We ran BLYP on zinc blende CdSe (F-43m) and found that its volume per atom is 30.7 A^3/atom. Experimentally, CdSe (P63mc) has a volume of 28.05 Å³/atom (diffraction).
We ran r2SCAN on BaHfS3 (Pnma) and found that its volume per atom is 24.5 A^3/atom.